Simulation summary

compound  space group  system  theory  remark  result  experiment
C3Si5  Pmm2, No. 25  -  DFT (PBEsol)  -  density of states N(E) averaged over approximately EF ± 0.2 eV 0.245 states/eV per atom  -
CrMn3Ge4  R3, No. 146  uniaxial [0001] strain of -1.2%  DFT (PBE)  -  mean transverse strain ε_trans 0.397 %  -
In3Ga2N5  Cm  +0.75% uniaxial strain along [010]  GFN1-xTB (tight binding)  -  volume per atom 15.4 Å3/atom  -
spinel trisilicon tetranitride  -  (110)-plane biaxial strain: -0.8%  r2SCAN meta-GGA  -  volume per atom 8.1 Å3/atom  unstrained Si3N4 (P63/m): volume 10.42 Å³/atom (diffraction)
In5GaN6  Pmm2, No. 25  (001)-plane biaxial strain: +3%  GFN1-xTB (tight binding)  -  volume per atom 16.9 Å3/atom  -
MnGeS2  C2/m, No. 12  -  DFT-LDA  doubtful: it includes the strain energy of another functional's geometry  formation energy -0.44 eV per atom  -
NbTi3O8  C2/m, No. 12  (001)-plane biaxial strain: +1.5%  PET-OMat-S (machine-learned potential)  -  volume per atom 11.2 Å3/atom  -
ordered In0.5Ga0.25Al0.25P  P3m1, No. 156  -  r²SCAN+D3(BJ)  -  calculated band-gap energy 1.03 eV  In0.5Ga0.25Al0.25P (alloy, F-43m): band gap 2.25 eV (disordered alloy, at direct-indirect crossover composition)